DFT results

According to r²SCAN+rVV10, LiCdInSe$_3$ in Cm has a computed band gap of 1.54 eV.

According to r2SCAN, Pu$_2$CuSi$_2$ in C2/m has a mean atomic volume of 19.6 Å³/atom.

At the r2SCAN level, Ba$_3$Sc$_2$TaO$_9$ in P$\bar{3}$m1 shows an avg. Bader charge (Ba) of 1.58 e, an avg. Bader charge (Sc) of 2.09 e, an avg. Bader charge (Ta) of 2.98 e and an avg. Bader charge (O) of -1.32 e.

According to r²SCAN+U+rVV10, CsAgFe$_2$Br$_8$ in P$\bar{3}$ has a 4p orbital population per Br atom (occupied states) of 5.5 and a VBM-referenced center of mass of the occupied Br 4p partial DOS of -1.98 eV.

According to r2SCAN, Zr$_2$PtGe in P2$_1$/m has an imaginary part of the interband dielectric function at 3 eV of 13 and an imaginary part of the interband dielectric function at 5 eV of 12.

At the r2SCAN level, TiFe$_2$Pt$_8$ in C2/m shows a titanium site moment of -0.23 μ_B and an iron site moment of 3.42 μ_B.

According to r²SCAN shifted to the HSE06 gap, Sr$_3$Fe$_2$N$_4$ in Pnna has a computed absorption threshold measured from the band-gap energy of 0.12 eV, a direct absorption edge (α = 10 μm⁻¹) of 2.56 eV, a direct-transition absorption coefficient α(589 nm) of 0.00 per μm and an ideal PCE at 0.5 μm absorber thickness (direct transitions only) of 13.8 %.

According to r2SCAN, Ba$_2$OsO$_6$ in Fm$\bar{3}$m has an E$_{form}$ of -2.08 eV per atom.

At the r2SCAN level, NaCu$_2$SnF$_8$ in Cmmm shows a Cu spin moment magnitude (with SOC) of 0.42 μ_B and a total m$_s$ (with SOC) of 0.99 μB per formula unit.

At the r²SCAN shifted to the HSE06 gap level, TlGa(SeO$_4$)$_2$ in C2/m shows a refractive index (589 nm, nearly ⊥ bc plane) of 1.82, a n$_b$(589 nm) of 1.82 and a 589 nm refractive index for polarization 4° off the c-axis of 1.87.

At the r²SCAN+U level, Sr$_3$Hf$_2$VO$_9$ in C2/m shows a K/G of 1.69, a longitudinal speed of sound of 6.67 km s⁻¹, a transverse sound velocity of 3.84 km s⁻¹, an average sound speed v$_{avg}$ of 4.26 km s⁻¹, a Θ$_D$ of 539 K and a minimum lattice thermal conductivity of 1.4 W m⁻¹ K⁻¹.

At the r2SCAN level, Pd6Zn5Sb in Cmmm shows a ratio of absorption cross-section to particle volume for a small sphere suspended in water at wavelengths of 400 to 700 nm of 25 μm²/μm³ and a ratio of absorption cross-section to particle volume for a small sphere suspended in water at wavelengths of 700 to 1350 nm of 4.7 μm²/μm³.

According to r²SCAN+rVV10, CsK$_2$AgCl$_4$ in Cmcm has an electron DOS mass m$_{de}$ of 0.52 mₑ, an effective density of states for electrons at room temperature of 9.5e+18 cm^-3, an E$_{CB2}$ − E$_{CB1}$ of 0.30 eV, an effective mass of holes of 4.0 mₑ, a DOS effective mass m*$_{DOS}$ (holes) of 8.6 mₑ and an effective density of states at the valence band edge at room temperature of 6.3e+20 cm^-3.

At the r2SCAN level, HoCuSb$_2$ in P4/nmm shows an E$_{form}$ of -0.68 eV per atom.

According to r2SCAN, Pd3Au4Zn2 in C2/m has an avg. Bader charge (Pd) of -0.10 e, an avg. Bader charge (Au) of -0.22 e and an avg. Bader charge (Zn) of 0.58 e.

According to r²SCAN+rVV10, C$_3$H$_6$N$_2$O in I4$_1$/a has a mean atomic volume of 7.7 Å³/atom. Experiment gives it a volume of 7.97 Å³/atom (100 K, diffraction).